Calculated properties

Compound & Space group & System & lab value & Method & Remark & Result \\
\hline
AlGa₃N₄ & P4̄3m & - & - & PBEsol & without LO-TO splitting & maximum zone-center phonon frequency (no LO-TO splitting) 693 cm-1 \\
PbGeSi14 & P-42m & - & - & revPBE & doubtful: it includes the strain energy of another functional's geometry & heat of formation 0.09 eV atom⁻¹ \\
alpha-quartz silicon dioxide & P3₂21 & ε_biax = +0.5% in the (0001) plane & unstrained SiO2 (P42/mnm): optical gap 8.75 eV (single crystal, 290 K, optical absorption threshold) & PBEsol & - & calculated minimum vertical band gap 6.016 eV \\
Co₂FePd & P4mm & - & - & PBE & - & free-carrier plasma energy in the c direction 5.360 eV; bulk resistivity × MFP, directional mean 7.727 10⁻¹⁶ Ω m²; ρ0λ within the basal plane 6.389 10⁻¹⁶ Ω m²; (ρλ)_c 13.30 10⁻¹⁶ Ω m² \\
LaBa2Cu3O7 & Pmmm & - & - & PBEsol & - & V/N 13.5 Å3/atom \\
Se₇Te₂ & P1 & at p = 1 GPa & - & PET-OMAD-S (machine-learned potential) & - & V/N 24.8 Å3/atom \\
O₆Si₂Zr & C222 & ε_biax = -1.2% in the (001) plane & - & SevenNet-0 (machine-learned potential) & - & elastic strain energy 1.490 meV per atom; average in-plane stress (tensile positive) -1.121 GPa \\
Mg2CdZnO4 & P4/mmm & -3% biaxial strain in the (001) plane & - & PBEsol & - & unit-cell parameter a 4.268 Å; cell length c 4.531 Å; mass density 5.841 g/cc; avg. NN distance rNN 2.134 Å; minimum distance from Mg to its nearest neighbors 2.134 Å; maximum first-shell bond length around magnesium 2.266 Å \\
AlAs₂Cl₂Nb & P2/m & at p = 8 GPa & - & LDA & - & density of states within about 0.2 eV of the Fermi energy 0.467 states/eV per atom \\
CaGe₄Ni₄Zr & C2/m & - & - & PBEsol & - & heat of formation -0.59 eV atom⁻¹ \\
Fe6CoPt & P4/mmm & +1% biaxial strain in the (001) plane, other dimensions held & - & PBEsol & - & avg. NN distance rNN 2.478 Å; minimum distance from Co to its nearest neighbors 2.456 Å; maximum first-shell bond length around cobalt 2.456 Å \\
copper gallium disulfide & Pmn2₁ & - & - & RPBE+D3 & - & heat of formation -0.29 eV atom⁻¹ \\
FeMnNi₆ & P4/mmm & - & - & PW91 & - & density of states within about 0.2 eV of the Fermi energy 0.732 states/eV per atom; spin polarisation near the Fermi level -37.84 %; max. atomic spin moment ms 3.328 μB \\
Mg₂NbO₆Sc & P4/mmm & - & - & PBE & - & calculated Eg 1.01 eV \\
Zn3S2Te & I-4m2 & -4.5% biaxial strain in the (001) plane, other dimensions held & - & Stillinger-Weber (force field) & - & wavenumber of the lowest-lying optical phonon at the Brillouin zone centre (negative if imaginary) 93.22 cm-1 \\
CoNi2TiAl4 & Pmmm & - & - & SevenNet-l3i5 (machine-learned potential) & without LO-TO splitting & maximum zone-center phonon frequency (no LO-TO splitting) 405 cm-1 \\
Ga₄SSe₃ & P3m1 & ε_biax = -1% in the (0001) plane & - & HSE06@PBE & - & calculated Eg 1.88 eV \\
CoCuTi₂ & P4/mmm & +1% [100] uniaxial strain & - & EAM (force field) & - & V/N 14.5 Å3/atom \\
BaO₆SrZr₂ & P4/mmm & - & - & TPSS & - & effective mass of electrons 0.50 m₀ \\
Mg2ZnS3 & P-3m1 & - & - & PBE & - & heat of formation -1.12 eV atom⁻¹ \\
Al₃Mg & Cmmm & ε_biax = +3% in the (001) plane & - & PBE+D4 & doubtful & elastic strain energy 9.781 meV per atom \\
VZrSe4 & - & sheet & - & HSE06 & doubtful: this k-mesh is coarse for a metal & electron work function 6.04 eV \\
CdCuO₄Pb₂ & P4/mmm & at p = 6 GPa & - & PBE & - & unit-cell parameter a 3.796 Å; cell length c 8.820 Å; mass density 8.549 g/cc; avg. NN distance rNN 2.096 Å; volumetric change -7.638 % \\
LaLiO₈Te₂ & I4̄ & - & - & PBEsol & - & effective mass of electrons 0.47 m₀ \\